1. CsCuAlF6 (Pnma): hybrid DFT (HSE06) electronic permittivity 2.18, refractive index 1.48, birefringence 0.031, reflectance below the gap 0.037, electronic polarisability 8.56 Å³ per formula unit
2. Li8NbO6 (P-1): hybrid DFT (HSE06) electronic permittivity 3.28, refractive index 1.81, birefringence 0.025, reflectance below the gap 0.083, electronic polarisability 13.4 Å³ per formula unit
3. HP-clinoenstatite magnesium metasilicate: DFT (r2SCAN) electronic permittivity 2.78, ionic permittivity 4.52, refractive index 1.67, birefringence 0.016, reflectance below the gap 0.063, electronic polarisability 4.49 Å³ per formula unit; vs measured: MgSiO3 (enstatite (orthorhombic), Pbca): size of the birefringence = 0.009; MgSiO3 (Pbca): electronic permittivity = 2.69 (along b, 60 K, polarised infrared reflectance); MgSiO3 (enstatite): refractive index = 1.65 (approximate average index)
4. cesium tetrafluorobromate (Immm): hybrid DFT (HSE06) electronic permittivity 2.41, refractive index 1.55, birefringence 0.225, reflectance below the gap 0.047, electronic polarisability 8.99 Å³ per formula unit
5. PtOF2 (Pca21): r2SCAN and r2SCAN+rVV10 electronic permittivity 5.63, ionic permittivity 1.38, refractive index 2.37, birefringence 0.577, reflectance below the gap 0.166, electronic polarisability 6.55 Å³ per formula unit
6. Ba2Cu2AlF12 (P-1): hybrid DFT (HSE06) electronic permittivity 4.07, refractive index 2.02, birefringence 1.093, reflectance below the gap 0.114, electronic polarisability 26.5 Å³ per formula unit
7. Lu2CuO4 (I4/mmm): hybrid DFT (HSE06) electronic permittivity 4.55, refractive index 2.13, birefringence 0.278, reflectance below the gap 0.131, electronic polarisability 10.6 Å³ per formula unit
8. CaGe(PO4)2 (C2/c): hybrid DFT (HSE06) electronic permittivity 2.77, refractive index 1.67, birefringence 0.021, reflectance below the gap 0.062, electronic polarisability 12.3 Å³ per formula unit
9. CaGa2Te4 (I422): r2SCAN and r2SCAN+rVV10 electronic permittivity 9.28, ionic permittivity 7.36, refractive index 3.05, birefringence 0.503, reflectance below the gap 0.256, electronic polarisability 37.9 Å³ per formula unit
10. C18H6Ca3O12 (R-3): hybrid DFT (HSE06) electronic permittivity 2.81, refractive index 1.68, birefringence 0.339, reflectance below the gap 0.064, electronic polarisability 39.3 Å³ per formula unit
11. Li10N3Br (P-6m2): DFT (r2SCAN) (remark: has imaginary modes) electronic permittivity 4.48, refractive index 2.12, birefringence 0.024, reflectance below the gap 0.128, electronic polarisability 23.2 Å³ per formula unit, highest polar longitudinal frequency 749 cm-1
12. BaRuO5 (R-3c): hybrid DFT (HSE06) electronic permittivity 3.88, refractive index 1.97, birefringence 0.148, reflectance below the gap 0.106, electronic polarisability 13.5 Å³ per formula unit
13. Cs4CdSb2Cl12 (R-3m): hybrid DFT (HSE06) electronic permittivity 3.25, refractive index 1.80, birefringence 0.003, reflectance below the gap 0.082, electronic polarisability 61.0 Å³ per formula unit
14. KH3PO3F (P21/c): hybrid DFT (HSE06) electronic permittivity 2.08, refractive index 1.44, birefringence 0.028, reflectance below the gap 0.033, electronic polarisability 7.04 Å³ per formula unit
15. NaBa4Bi3O12 (Im-3m): DFT (r2SCAN) (remark: has imaginary modes) electronic permittivity 4.65, refractive index 2.16, birefringence 0.000, reflectance below the gap 0.134, electronic polarisability 41.1 Å³ per formula unit, highest polar longitudinal frequency 675 cm-1
16. rubidium arsenide (P63/mmc): r2SCAN and r2SCAN+rVV10 electronic permittivity 6.83, ionic permittivity 6.74, refractive index 2.61, birefringence 0.267, reflectance below the gap 0.199, electronic polarisability 26.3 Å³ per formula unit